Simulation summary

formula, space group, system, theory, remark, result, expt.
VCrN, P-31m, -, HSE06, -, E_form -0.3 eV/atom, -
Li2CrBr4, C2/m, -, PBEsol, -, volume 23 A^3/atom, -
orthorhombic GeS, Pnma, +1.8% shear strain between [100] and [010], rev-vdW-DF2, -, direction-averaged hole mass mh (harmonic mean) 0.446 m₀; E(ε) − E(0) 0.391 meV/atom; shear stress σs 0.340 GPa, "unstrained GeS (orthorhombic layered, Pnma): hole mass 2.44 m_e (along c, 77 K, ARPES)"
Ga3AlBAs5, R3m, -, N12, doubtful: the gap is so narrow that the bands may be crossed or inverted, calculated minimum direct band gap 0.113 eV, -